Calculated properties

Mn3FePd4 [P2/m], +1% biaxial strain in the (001) plane; DFT-PBEsol; a-axis lattice constant 4.545 Å; b 2.872 Å; cell length c 8.917 Å; ρ 9.427 g/cc; mean NN distance 2.649 Å; shortest Pd–X distance (X in the first shell) 2.635 Å
ordered Hf$_{0.5}$Zr$_{0.25}$Ti$_{0.25}$O$_{2}$ [Pm], +3% [001] uniaxial strain, lateral dimensions fixed; DFT-PBEsol; computed E$_{g}$ 3.4 eV
LaIrAl6 [P4/mmm]; SevenNet-0 (machine-learned potential); C$_{44}$ 22.02 GPa; Voigt-Reuss-Hill Poisson ratio ν$_{VRH}$ 0.377; isotropic aggregate V$_{P}$ 4.889 km/s; transverse sound velocity v$_{t}$ of the polycrystalline aggregate 2.175 km/s; Θ$_{D}$ (elastic) 271.1 K
H1 I2 La1 [R3m]; RS-DDH; computed E$_{g}$ (direct) 4.250 eV
Cs4TaSb3N8 [P-4]; DFT-PBEsol; computed E$_{g}$ 1.6 eV
Bi1 In1 Pb1 [Cm]; DFT-PBEsol; average distance from the Pb site to the atoms in its nearest-neighbour shell 3.229 Å
CoNi2Se4 [C2/m], -0.5% biaxial strain in the (010) plane; DFT-r2SCAN; a-axis lattice constant 11.82 Å; b 3.587 Å; cell length c 6.088 Å; ρ 7.217 g/cc; mean NN distance 2.385 Å; shortest Co–X distance (X in the first shell) 2.402 Å
C$_{12}$H$_{4}$F$_{4}$Cl$_{2}$Se$_{2}$ [P$\bar{1}$]; HSE06+D3; cell volume per atom 14 Å³ per atom
Tl3SeO4F [I4/mcm], on the lattice of K3SeO4F; DFT-r2SCAN; mean NN distance 2.121 Å; average distance from the Tl site to the atoms in its nearest-neighbour shell 2.834 Å
Al3 Ru3 Ta1 Ti1 [Pmm2]; DFT-HSE06 (remark: doubtful: it includes the strain energy of another functional's geometry); E$_{f}$ -0.6 eV atom⁻¹
Co5 Cu1 [C2/m]; DFT (LDA); density of states within about 0.2 eV of the Fermi energy 1.022 states/eV per atom; spin polarization near the Fermi level -65.53 %; highest spin moment of any atom 1.562 Bohr magnetons
Cu6 Nb1 Y2 [P6/mmm]; DFT-PBEsol; computed E$_{g}$ 0.0 eV
Cs2NaCoC6N6 [Fm-3m]; rSCAN (remark: doubtful); harmonic mean of the directional hole effective masses 4.562 m_0
H6 Li1 Mn1 Rb2 [P$\bar{3}$m1]; CAM-B3LYP; highest spin moment of any atom 1.722 Bohr magnetons
delta′-niobium nitride [P6$_{3}$/mmc], optimized at 1.5 GPa, initially NiAs-type; rSCAN; computed E$_{g}$ 0.0 eV; vs experiment: NbN (Fm-3m) at ambient pressure: band gap 0 eV (a metal, no gap)
Sn2Zr2S7Se [P3m1]; mTASK; computed E$_{g}$ 1.4 eV